{"formula": "Sn3PbCl8", "sg": "Cm", "xc": "SevenNet-l3i5 (machine-learned potential)", "atomic volume [Å³ per atom]": 31.3}
{"formula": "Sn9Si", "sg": "R3m", "case": "+3% (0001) biaxial strain", "xc": "HSE06", "atomic volume [Å³ per atom]": 35.1}
{"formula": "CoIr3", "sg": "P4/mmm", "xc": "PBEsol", "atomic volume [Å³ per atom]": 13.2}
{"formula": "KN3", "sg": "R-3m", "xc": "WC", "atomic volume [Å³ per atom]": 20.5, "experiment": "KN3 (I4/mcm): volume 16.62 Å³/atom (diffraction)"}